DFT results

* HoNiSi2 [Cmcm, orthorhombic], (131)-oriented surface: r2SCAN (remark: on (131), N next to Ho and Ni, H to Ho, Ni and Si) NH3 dissociated-state energy with the fragments next to each other (r2SCAN meta-GGA) -1.04 eV
* Co2GaAl [P4/mmm, tetragonal], (102)-oriented surface: r2SCAN surface energy per unit area 2.00 J m-2
* Y15RuAu16 [Fm-3m, cubic], (331)-oriented surface: r2SCAN surface energy per unit area 1.02 J m-2
* Ti2W [P-3m1, trigonal], (01-11)-oriented surface: r2SCAN (remark: on (01−11), with the saddle 0.76 eV below the gas) kinetic barrier to dissociative adsorption of H2O gas with the r2SCAN meta-GGA 0.00 eV
* Zr4Ru2In5 [P2/m, monoclinic], (001)-oriented surface: r2SCAN surface energy per unit area 1.20 J m-2
* Ba24CuMo7O48 [P1]: r2SCAN heat of formation -2.69 eV/atom
* Mg4CdTe5 [P3m1, trigonal], H in an interstitial position: r2SCAN+rVV10 binding energy of a single interstitial H atom -1.88 eV, relaxation volume of one H interstitial 0.6 Å³, change in total magnetic moment of the cell on adding one H atom 1 μB
* CdAlSbTe [R3m]: r2SCAN crystal density 5.04 g/cm3, ΔE vs. competing phases 18 meV/atom, cohesive energy 2.77 eV/atom
* CdRu15C64O64 [C2/m, monoclinic]: r2SCAN+rVV10 average volume per atom 15.4 Å^3/atom
* La2Ni15Cu2 [R-3m, rhombohedral]: r2SCAN largest local moment 0.59 μB, magnetisation μ_0M 0.33 T, unsigned degree of spin polarisation at E_F 69 %, energy by which FM order is favored over the best competing order 26 meV per magnetic atom
* Sr2AlO4 [I4/mmm]: r2SCAN largest local moment 0.23 μB, magnetisation μ_0M 0.13 T, unsigned degree of spin polarisation at E_F 99 %, energy by which FM order is favored over the best competing order 10 meV per magnetic atom
* MgNi5As2 [P21/m, monoclinic], (100)-oriented surface, slab: large: BEEF-vdW, on RPBE's structures E_ads(H) from BEEF-vdW -0.35 eV, E_ads(S) from BEEF-vdW -1.04 eV, hydrogen adsorption energy minus sulfur adsorption energy with the BEEF-vdW functional 0.70 eV
* D019 V3Sn, spin polarization neglected: r2SCAN crystal density 7.32 g/cm3, cohesive energy 4.35 eV/atom
* CsCl-type ThBi: r2SCAN+rVV10 crystal density 12.04 g/cm3, ΔE vs. competing phases 77 meV/atom, cohesive energy 5.13 eV/atom, total DOS at the Fermi energy 0.55 per eV per atom
* CaPd4P3 [P4/mmm, tetragonal], (113)-oriented surface: r2SCAN vacuum work function 4.02 eV
* Pr3Re2O9 [P-1]: mBJ (remark: 4f levels left out) computed TB-mBJ direct–fundamental bandgap difference ΔE_g 0.10 eV
* Zr2NiAl3 [R-3m, rhombohedral], (01-12)-oriented surface: r2SCAN surface energy per unit area 2.02 J m-2
* BaAl2O(BO3)2 [R32, rhombohedral]: G0W0 from r2SCAN computed E_g^G₀W₀ 8.02 eV [experimental value: optical gap = 6.19 eV]
* NiTiTeO6 [P42nm, tetragonal]: r2SCAN+U heat of formation -1.94 eV/atom
* NdZrSb [I4/mmm, tetragonal]: r2SCAN+rVV10 heat of formation -0.96 eV/atom
* Ag2HgSiSe3S [Cm, monoclinic]: HSE06 computed direct gap E_g^dir 1.28 eV, computed band gap in the presence of spin-orbit coupling 1.20 eV
* cadmium telluromolybdate [P-421m, tetragonal]: r2SCAN+D4 average volume per atom 14.0 Å^3/atom [experimental value: volume = 14.07 Å³/atom (293 K, diffraction)]
* Tb10In3Sb3 [P-62m, hexagonal]: r2SCAN+rVV10 {0001} Wulff area fraction 9.1 %
* B2 RhGa [Pm-3m], (110) surface: RPBE adsorption energy of atomic oxygen at the GGA-RPBE level 0.99 eV, CO adsorption energy using the revised PBE functional of Hammer, Hansen and Nørskov -1.41 eV, ΔE(*O) − ΔE(*CO) (GGA-RPBE) 2.40 eV
* ScAl2CON [R-3m, rhombohedral], (10-17)-oriented surface: r2SCAN (remark: may be polar) surface energy per unit area 2.09 J m-2
* Sc3Fe4Ge4 [Immm, orthorhombic], (001)-oriented surface: the study of adsorption in BEEF-vdW (on RPBE's structures) Bayesian error estimate σ for the adsorption energy of hydrogen (BEEF-vdW) 0.07 eV, Bayesian error estimate σ for the adsorption energy of nitrogen (BEEF-vdW) 0.25 eV, spread of the difference between the H* and N* binding energies across the BEEF-vdW ensemble 0.23 eV
* Sn4Te3S [Pmn21, orthorhombic], (010)-oriented surface: r2SCAN IP 4.44 eV
* α-PbO2-type germania: r2SCAN+rVV10 elongation of the equilibrium crystal shape 1.028, flatness of the crystal's equilibrium form 1.12, fraction of the Wulff shape covered by the predominant {hkl} family 30 %, weighted surface energy of the Wulff shape 1.70 J m-2, energy of formation for a particle 5 nanometres in size -1.749 eV/atom, sphericity Ψ of the equilibrium particle shape 0.96
* CuMgO2 [Cmme]: r2SCAN average volume per atom 9.4 Å^3/atom
* CuGa7As6Te2 [P-4m2]: r2SCAN net spin moment 0.00 Bohr magnetons per atom
* Na3BN2 [P21/c, monoclinic]: GW (G0W0 from r2SCAN) computed band gap 4.03 eV
* A15 Nb3Si [Pm-3n], dilute Sn solute: PBEsol Sn solution energy E_sol -1.05 eV, heat of solution of tin at its solubility limit -0.20 eV, lattice volume change per dissolved tin atom 8.4 Å³